Simulation summary

With r²SCAN, we obtain for rock-salt strontium oxide an average volume per atom of 17 Å³ per atom. Measurements on it find a volume of 17.18 Å³/atom (diffraction). With r2SCAN, for one domain at 0 K, we obtain for Al2O13Si2SnTi2 in P312, no. 149 a magnitude of the longitudinal piezoelectric coefficient d33 along c of 0.0 pC/N. With r²SCAN, we obtain for AgN4Pa3S2 in R3m, no. 160 an average volume per atom of 17 Å³ per atom. Calculations on Cu3Se2TaTe2 in Cmm2, no. 35 (temperature: 900, bands: hse06, carriers: electrons, doping: 19) with perturbation theory (r2SCAN) yield a high-frequency dielectric constant used as input to AMSET of 7.5. With r2SCAN+rVV10, we obtain for AgCsCuTe4V in Pna21, no. 33 (temperature: 300) a r2SCAN-BTE phonon thermal conductivity at 300 K, maximised over all directions of 0.48 W/m·K, an isotopically pure average lattice thermal conductivity at 300 K (r2SCAN, BTE) of 0.40 W/m·K, a r2SCAN BTE 4ph share of heat-carrying phonon scattering at T = 300 K of 17.1 %, a phonon MFP at 50% of cumulative κL at 300 K from the Boltzmann transport equation with r2SCAN of 12.9 nm, a phononic thermal conductivity κph parallel to the crystallographic a axis at 300 K from the BTE at the r2SCAN level of 0.44 W/m·K and a b-axis lattice thermal conductivity at 300 K from the Boltzmann transport equation with r2SCAN of 0.25 W/m·K. Calculations on Al5Ba4GaMoO16 in I-4m2, no. 119 with GGA-PBEsol yield an incompressibility of 91 GPa. With r2SCAN+rVV10, we obtain for the (103) surface of Er2HfS5 in Pnma a specific surface energy of 0.9 J/m2. With PBEsol with the coupling to phonons, we obtain for B6Cr2SiV2 in Cmmm, no. 65 a γ of 13.05 mJ/(mol K²). With r²SCAN, we obtain for MoB2 in I41/amd a formation enthalpy of -0.3 eV atom⁻¹. Experiment gives MoB2 (hexagonal, P6/mmm) a formation enthalpy of -96.3 kJ/mol, or -0.333 eV/atom (298 K). With r2SCANh, we obtain for ZnGeTe2 in I-42d a formation enthalpy of -0.1 eV atom⁻¹. Calculations on the (11-24) surface of B4TaZr in P6/mmm, no. 191 with r²SCAN yield a workfunction of 4.0 eV. With anisotropic Eliashberg theory in r2SCAN, we obtain for Tc4TiV in P4/mmm, no. 123 (spin-orbit: if heavy) an anisotropic Eliashberg Tc (r2SCAN, with any spin-orbit correction) of 1.9 K. Calculations on Na2Co2GeO6 in C2/m (temperature: 300) with Boltzmann equation in r2SCAN yield an isotropic average of the lattice thermal conductivity tensor at 300 K (Boltzmann transport, r2SCAN meta-GGA) of 14.36 W/m·K, a lowest directional κL at 300 K (r2SCAN) of 4.61 W/m·K, a lattice thermal conductivity anisotropy κ_max/κ_min at 300 K (r2SCAN) of 4.4, a r2SCAN average phonon linewidth-to-frequency ratio at 300 K of 1.0 % and a wave-like tunneling fraction of the lattice thermal conductivity at 300 K from the Boltzmann transport equation with r2SCAN of 2.95 %. With Boltzmann equation in r2SCAN+U, we obtain for O12Tl5V3 in Ia-3d, no. 230 an off-diagonal share of the phonon thermal conductivity at 300 K in an r2SCAN+U BTE calculation of 42.95 %, a κ_lat anisotropy ratio (max/min) at 300 K from BTE calculations using r2SCAN with a Hubbard U correction of 1.00, a r2SCAN+U BTE phonon thermal conductivity κph in the direction of poorest heat conduction at 300 K of 1.12 W/m·K, a mean relative phonon linewidth at 300 K (BTE, r2SCAN+U) of 3.63 % and a r2SCAN+U direction-averaged lattice thermal conductivity κL at 300 K of 1.12 W/m·K. Calculations on the (001) surface of Cd2O3Tl2 in P21/c, no. 14 with r²SCAN yield a specific surface energy of 0.2 J/m2. Calculations on Sr2Rh in I4/m (spin-orbit: if heavy) with anisotropic Eliashberg theory in r2SCAN yield an anisotropic Eliashberg Tc (r2SCAN, with any spin-orbit correction) of 0.0 K.